Sr<sub>3</sub>Zn<sub>4</sub>Ga<sub>4</sub> (space group Immm) by r²SCAN (remark: metallic, and in good metals electrons carry most of the heat) -> Pugh's ratio B/G 1.63, longitudinal speed of sound 4.14 km/s, sound velocity v<sub>T</sub> (shear mode) 2.40 km/s, Debye velocity 2.67 km/s, θ<sub>D</sub> 280 K, lower limit of lattice thermal conductivity 0.62 W m-1 K-1
indium monofluoride (space group Pbcm) by r2SCAN+rVV10 -> Pugh's ratio B/G 2.23, longitudinal speed of sound 2.40 km/s, sound velocity v<sub>T</sub> (shear mode) 1.27 km/s, Debye velocity 1.42 km/s, θ<sub>D</sub> 159 K, lower limit of lattice thermal conductivity 0.39 W m-1 K-1
MgAg4Zn3 (space group P4/mmm) by r²SCAN (remark: metallic, and in good metals electrons carry most of the heat) -> Pugh's ratio B/G 3.56, longitudinal speed of sound 3.95 km/s, sound velocity v<sub>T</sub> (shear mode) 1.79 km/s, Debye velocity 2.01 km/s, θ<sub>D</sub> 238 K, lower limit of lattice thermal conductivity 0.66 W m-1 K-1
Y<sub>4</sub>Fe<sub>2</sub>Ga<sub>5</sub> (space group P2/m) by r²SCAN (remark: metallic, and in good metals electrons carry most of the heat) -> Pugh's ratio B/G 2.23, longitudinal speed of sound 4.45 km/s, sound velocity v<sub>T</sub> (shear mode) 2.36 km/s, Debye velocity 2.63 km/s, θ<sub>D</sub> 283 K, lower limit of lattice thermal conductivity 0.67 W m-1 K-1
BaCaZn<sub>2</sub>Si<sub>2</sub> (space group P-3m1) by r²SCAN (remark: metallic, and in good metals electrons carry most of the heat) -> Pugh's ratio B/G 1.32, longitudinal speed of sound 5.04 km/s, sound velocity v<sub>T</sub> (shear mode) 3.10 km/s, Debye velocity 3.42 km/s, θ<sub>D</sub> 354 K, lower limit of lattice thermal conductivity 0.76 W m-1 K-1
cubic thulium oxide by r²SCAN -> Pugh's ratio B/G 2.21, longitudinal speed of sound 5.39 km/s, sound velocity v<sub>T</sub> (shear mode) 2.86 km/s, Debye velocity 3.20 km/s, θ<sub>D</sub> 395 K, lower limit of lattice thermal conductivity 1.1 W m-1 K-1; vs experiment: longitudinal speed of sound = 5.008 km/s (Mn2O3 type, polycrystal, 293 K, 96% dense, resonance), transverse speed of sound = 2.715 km/s (Mn2O3 type, polycrystal, 293 K, 96% dense, resonance), mean speed of sound = 3.03 km/s (polycrystal, 96% dense), Debye temperature = 365.6 K (Mn2O3 type, polycrystal, 293 K, from elastic constants, 96% dense)
xenon tetrafluoride (space group P2<sub>1</sub>/c) by r2SCAN+rVV10 -> Pugh's ratio B/G 2.12, longitudinal speed of sound 2.58 km/s, sound velocity v<sub>T</sub> (shear mode) 1.39 km/s, Debye velocity 1.55 km/s, θ<sub>D</sub> 185 K, lower limit of lattice thermal conductivity 0.48 W m-1 K-1; vs experiment: Debye temperature = 122 K (solid, stated as somewhat uncertain)
Y<sub>3</sub>IrGa<sub>3</sub> (space group C2/m) by r²SCAN (remark: metallic, and in good metals electrons carry most of the heat) -> Pugh's ratio B/G 1.83, longitudinal speed of sound 4.54 km/s, sound velocity v<sub>T</sub> (shear mode) 2.55 km/s, Debye velocity 2.84 km/s, θ<sub>D</sub> 302 K, lower limit of lattice thermal conductivity 0.69 W m-1 K-1
AuLaCaSi₃ (space group Fmmm, No. 69) by r²SCAN (remark: metallic, and in good metals electrons carry most of the heat) -> Pugh's ratio B/G 1.56, longitudinal speed of sound 5.25 km/s, sound velocity v<sub>T</sub> (shear mode) 3.09 km/s, Debye velocity 3.42 km/s, θ<sub>D</sub> 365 K, lower limit of lattice thermal conductivity 0.81 W m-1 K-1
Mg<sub>3</sub>AgGa<sub>2</sub> (space group P4/mmm) by r²SCAN (remark: metallic, and in good metals electrons carry most of the heat) -> Pugh's ratio B/G 2.95, longitudinal speed of sound 4.22 km/s, sound velocity v<sub>T</sub> (shear mode) 2.04 km/s, Debye velocity 2.29 km/s, θ<sub>D</sub> 258 K, lower limit of lattice thermal conductivity 0.66 W m-1 K-1
CaRu<sub>2</sub>Al<sub>2</sub>B (space group P4/mmm) by r²SCAN (remark: metallic, and in good metals electrons carry most of the heat) -> Pugh's ratio B/G 1.53, longitudinal speed of sound 6.79 km/s, sound velocity v<sub>T</sub> (shear mode) 4.01 km/s, Debye velocity 4.44 km/s, θ<sub>D</sub> 523 K, lower limit of lattice thermal conductivity 1.3 W m-1 K-1
orthorhombic silver thiocyanate by r²SCAN -> Pugh's ratio B/G 2.93, longitudinal speed of sound 2.82 km/s, sound velocity v<sub>T</sub> (shear mode) 1.36 km/s, Debye velocity 1.53 km/s, θ<sub>D</sub> 168 K, lower limit of lattice thermal conductivity 0.42 W m-1 K-1